{"compound": "C16 Zr2Ni", "method": "r²SCAN", "share of sunlight that a flat surface absorbs [%]": 34, "plasmonic quality −ε1/ε2 at 633 nm": 0.48, "reflectance at 633 nm [%]": 65, "transmittance of daylight through a film 10 nm thick [%]": 22, "contrast of the reflectance between polarisations at 633 nm [points]": 8, "mean ε2 of the transitions between bands from 800 to 2500 nm": 65.1}
{"compound": "Na2PdTe2", "space_group": "Cmc21, no. 36", "system": "gap: own, wavelength: 589, thickness: 500", "method": "r²SCAN with independent particles and r²SCAN's gap, at long wavelengths", "long-wave refractive index by independent particles": 3.18, "long-wave birefringence by independent particles": 1.097}
{"compound": "Li2PtP", "space_group": "F-43m, no. 216", "method": "phonons alone in r²SCAN, at 300 K", "mean free path of electrons at 300 K in r2SCAN [nm]": 2.5}
{"compound": "Ir2PtBe4", "space_group": "I4/mmm, no. 139", "method": "r²SCAN+rVV10", "energy of formation [eV per atom]": -0.66}
{"compound": "Ba3In2O5Cl2", "space_group": "I213, no. 199", "method": "r²SCAN+rVV10", "volume [Å³ per atom]": 22.9, "measured": "Ba3In2O5Cl2 (I4/mmm): volume = 18.64 Å³/atom (diffraction)"}
{"compound": "Ca2AlTaO6", "space_group": "P21/c", "system": "temperature: 300, grain: 20", "method": "r²SCAN", "lattice thermal conductivity in its best direction at 300 K by the Boltzmann equation in r2SCAN [W/(m K)]": 6.93, "mean lattice thermal conductivity with one isotope of each element at 300 K by the Boltzmann equation in r2SCAN [W/(m K)]": 6.52, "share of the heat-carrying phonons' scattering that is by four-phonon collisions at 300 K by the Boltzmann equation in r2SCAN [%]": 6, "free path beyond which half of the heat is carried at 300 K by the Boltzmann equation in r2SCAN [nm]": 38.0}
{"compound": "Na5CuOTe2", "space_group": "P4mm", "method": "r²SCAN, of the electrons alone, at long wavelengths", "refractive index": 1.943, "birefringence": 0.111}
{"compound": "Cs2NaCoF6", "space_group": "Fm-3m, no. 225", "method": "r²SCAN+rVV10", "calculated band gap [eV]": 1.15}
{"compound": "NaGaPb2", "space_group": "C2221, no. 20", "method": "r²SCAN+rVV10", "energy of formation [eV per atom]": -0.08}
{"compound": "Zr5Ge3B", "space_group": "P63/mcm, no. 193", "method": "r²SCAN, quasi-harmonic to first order", "mean linear thermal expansion at 300 K by r2SCAN [10⁻⁶/K]": 7.7, "mean linear thermal expansion from 300 to 1000 K by r2SCAN [10⁻⁶/K]": 8.2, "mean Grüneisen parameter at 300 K by r2SCAN": 1.46, "thermal pressure coefficient at 300 K by r2SCAN [MPa/K]": 3.09}
{"compound": "Ba4MoO4(PO4)2", "space_group": "P-3m1, no. 164", "method": "r²SCAN", "energy of formation [eV per atom]": -2.98}
{"compound": "CaCo2Si2", "space_group": "I4/mmm, no. 139", "method": "r²SCAN", "phonon-limited resistivity at 300 K along the best direction in r2SCAN [μΩ cm]": 8.44, "ratio of the highest to the lowest resistivity by direction in r2SCAN": 1.68, "phonon-limited resistivity at 77 K by Ziman's formula [μΩ cm]": 1.06, "rise of the phonon-limited resistivity with temperature at 300 K in r2SCAN [% per K]": 0.406, "Drude lifetime of the electrons at 300 K in r2SCAN [fs]": 24.9, "plasma energy in r2SCAN [eV]": 4.12}
{"compound": "Cs2SnGeBr6", "space_group": "P21/m", "method": "r²SCAN+rVV10", "net moment [μB per atom]": 0.00}
{"compound": "CsPt4P2", "space_group": "Cmmm", "method": "r²SCAN", "volume [Å³ per atom]": 20.8}
{"compound": "AcInAlH", "space_group": "P3m1, no. 156", "method": "r²SCAN", "density [g/cm³]": 6.94, "cohesive energy [eV/atom]": 3.52}
{"compound": "Li2SrAl", "space_group": "Fm-3m", "method": "r²SCAN", "volume [Å³ per atom]": 23.8}